Calculated properties

In experiments on CuTaS3 (Pnma), the volume is 19.80 Å³/atom (diffraction). We ran r²SCAN on triclinic CuTaS₃ in P-1, #2 and found that its volume is 19 Å³ per atom. When orthorhombic Cs₂NiO₄ in Pnma, #62 is calculated with r²SCAN, the density is 4.44 g/cm³, the energy above competing phases is 203 meV/atom and the cohesive energy is 3.45 eV/atom. We ran r²SCAN on orthorhombic Lu₃AlO₆ in Cmc2₁, #36 and found that its bulk modulus is 166 GPa. We ran r2SCAN+rVV10 on an orthorhombic KLiBa₂Th₄CO₃F₁₂(001) slab in Cmmm, #65 and found that its semilocal ionisation energy is 1.34 eV and its semilocal electron affinity is -1.90 eV. When Nb2N3 (Pnma) is measured, the bulk modulus is 300 GPa (compression in a diamond anvil cell). We ran r²SCAN on tetragonal Nb₂N₃ in P-4m2, #115 and found that its bulk modulus is 330 GPa. As measured, ZnFe2O4 (Fd-3m) has a volume of 10.74 Å³/atom (diffraction). When rhombohedral ZnFe₂O₄ in R-3, #148 is calculated with HSE06, the volume is 14 Å³ per atom. When rhombohedral CuTe₂ in R-3m, #166 is calculated with r2SCAN+D4, the net magnetic moment is 0.0 μB per atom. We ran r²SCAN on monoclinic Co₄AsP₃ in P2₁/m, #11 and found that its computed band gap is 0.0 eV. In the lab, Zr5Si4 (P41212) shows a density of 5.682 g/cm³ (X-ray). When α-Zr₅Si₄ is calculated with r²SCAN, the density is 5.67 g/cm³, the energy above competing phases is 0 meV/atom, the cohesive energy is 6.19 eV/atom and the states at Fermi level is 0.52 per eV per atom. We ran r²SCAN on a rhombohedral CsAcTh₂Te₄(01-18) slab in R-3m, #166 and found that its work function is 2.5 eV. We ran HSE06 on triclinic Be₂Sn₃Se₃S₃Cl₄ in P-1, #2 and found that its computed band gap is 1.6 eV. We ran PBEsol on trigonal NaLa₂Th₂Os in P-3m1, #164 and found that its formation energy is 0.1 eV per atom. We ran r²SCAN on orthorhombic TaPt₃ in Pmmn, #59 and found that its bulk modulus is 284 GPa. We ran HSE06 on orthorhombic BaCdSiTe₄ in Ama2, #40 and found that its computed least direct gap is 2.02 eV and its computed band gap with spin-orbit coupling is 1.50 eV. Experimentally, Nb2O5 (phase not stated) has a band gap of 3.4 eV (n-type). When N-Nb₂O₅ is calculated with DD-RSH-CAM with spin-orbit coupling, the computed band gap is 4.0 eV. When orthorhombic LaNb₃O₉ in Pnma, #62 is calculated with r²SCAN, the volume is 12 Å³ per atom. When orthorhombic LuVO₄ in Cmcm, #63 (ion: H, by: interstitial, directions: 1) is calculated with r2SCAN (on a learned potential's structures, which DFT didn't relax again where its forces were small, with any size correction from that potential's own relaxations), the migration barrier for interstitial H along the easiest path is 0.06 eV. When rhombohedral SrCdS₂ in R-3m, #166 is calculated with r2SCAN+rVV10, the computed least direct gap is 2.77 eV. When a cubic YSi(311) slab in Fm-3m, #225 is calculated with r2SCAN+rVV10 (remark: perhaps lowered by a distortion), the surface energy is 0.8 J/m². We ran HSE06 on trigonal Cs₉AlTe₂F₈ in P-3m1, #164 and found that its formation energy is -2.5 eV per atom. When BaSr(CN2)2 in R-3m is calculated with HSEsol, the computed least direct gap is 4.16 eV, the computed band gap with spin-orbit coupling is 4.13 eV, the density is 3.46 g/cm³ and the energy above competing phases is 17 meV/atom. We ran a learned potential, on slabs that it relaxed and DFT didn't on Zr2RuSb2 in Pn-3m and found that its mean surface energy of the equilibrium shape, from slabs that a learned potential relaxed and DFT didn't is 1.23 J/m², its share of the equilibrium shape on its main form of face, from slabs that a learned potential relaxed and DFT didn't is 72 %, its flatness of the equilibrium shape, from slabs that a learned potential relaxed and DFT didn't is 1, its elongation of the equilibrium shape, from slabs that a learned potential relaxed and DFT didn't is 1 and its sphericity of the equilibrium shape, from slabs that a learned potential relaxed and DFT didn't is 0.97. When an orthorhombic Ag₃SBr(201) slab in Cmcm, #63 is calculated with r²SCAN (remark: perhaps lowered by a distortion), the surface energy is 0.2 J/m². When CsPa3O2N4 in C2/m is calculated with r2SCAN+rVV10, the volume is 18 Å³ per atom.